DFT results

HSE06+D3(BJ) predicts that GeSi2N4 (space group Pm) (+2% uniaxial strain along [010], other dimensions held) has a calculated VBM–CBM gap of 5.10 eV.
DFT (PBE) gives NaYOS (space group Pmm2) a calculated VBM–CBM gap of 1.93 eV.
MS2 gives BaPbSn₂O₆ (space group Amm2) (-0.8% biaxial strain in the (001) plane) a calculated VBM–CBM gap of 1.21 eV.
LAK gives PbSiGe₂ (space group P4̄m2) a calculated VBM–CBM gap of 0.00 eV.
DFT (PBE) gives Ga₆PAs₄Sb (space group R3) (on the lattice of In6PAs4Sb) a calculated VBM–CBM gap of 0.00 eV.
B3LYP predicts that SiO₂ (space group I4₁/amd) has a calculated VBM–CBM gap of 8.15 eV. As measured, SiO2 (phase not stated) has a band gap of 9.0 eV (300 K).
PBEsol+D3(BJ) predicts that InAl2NP2 (space group P3m1) has a calculated VBM–CBM gap of 0.00 eV.
GLLB-SC predicts that a nanosheet of PbO (+1% biaxial strain in its plane) has a calculated VBM–CBM gap of 4.98 eV.
DFT (PBEsol) predicts that Ru4Mo3 (space group R-3m) has a calculated VBM–CBM gap of 0.00 eV.
SCAN gives Cs₂PtC₂ (space group P3̄m1) a calculated VBM–CBM gap of 1.30 eV.
DFT (PBEsol) predicts that a nanosheet of CuSnO₂ (+1% uniaxial strain along a shortest lattice vector) has a calculated VBM–CBM gap of 0.00 eV.
HSE06+D3(BJ) gives GeSi₆C₇ (space group R3m) (-0.5% uniaxial strain along [11-20]) a calculated VBM–CBM gap of 2.52 eV.
GW (G₀W₀@PBE) gives zinc-blende CdS (space group F4̄3m) (-0.5% biaxial strain in the (110) plane) a calculated VBM–CBM gap of 1.93 eV. In the lab, unstrained CdS (sphalerite, F-43m) shows a band gap of 2.42 eV (298 K).
HSE06 hybrid DFT gives ordered Zr₀.₅Ti₀.₅O₂ (space group P2₁/m) a calculated VBM–CBM gap of 4.50 eV. When Zr0.5Ti0.5O2 (alloy, Pbcn) is measured, the band gap is 3.65 eV (diffuse reflectance at room temperature).
GLLB-SC gives ordered Ge₀.₂₅Si₀.₇₅O₂ (space group P4̄) (+1.5% biaxial strain in the (001) plane) a calculated VBM–CBM gap of 8.98 eV.
GFN1-xTB (tight binding) predicts that TiMoS₄ (space group P6̄m2) (-1% uniaxial strain along [1-100]) (remark: doubtful: it relaxed to a cell whose proportions differ from the given one's by over 8%) has a calculated VBM–CBM gap of 0.09 eV.
PW91 predicts that MoB2 (space group P63/mmc) (at 8 GPa) has a calculated VBM–CBM gap of 0.00 eV. Experiment gives MoB2 (phase not stated) at ambient pressure a band gap of 0 eV (a metal, no gap).
DFT-LDA predicts that GeBiSb₃Te₇ (space group P3m1) (+3% biaxial strain in the (0001) plane) (remark: doubtful: the gap is so narrow that the bands may be crossed or inverted) has a calculated VBM–CBM gap of 0.07 eV.
r2SCAN meta-GGA gives In2AlP2Sb (space group Imm2) (on the lattice of In2AlAs2Sb) a calculated VBM–CBM gap of 0.40 eV.
HSE06 hybrid DFT gives rutile-type WO₂ a calculated VBM–CBM gap of 0.00 eV.
r2SCAN meta-GGA gives Sr2PbGeO6 (space group Fm-3m) (on the lattice of Sr2PbSnO6) (remark: doubtful) a calculated VBM–CBM gap of 0.00 eV.
r2SCAN meta-GGA gives ordered BaZr₀.₅Ti₀.₅O₃ (space group P4/mmm) a calculated VBM–CBM gap of 2.24 eV. Experimentally, BaZr0.5Ti0.5O3 (alloy, Pm-3m) has a band gap of 3.3 eV (diffuse reflectance).
DFT (PBE) gives LiBeP (space group P4/nmm) a calculated VBM–CBM gap of 1.16 eV.
DFT (PBEsol) predicts that ScInN2 (space group P-3m1) (-1.2% uniaxial strain along [0001]) has a calculated VBM–CBM gap of 0.70 eV.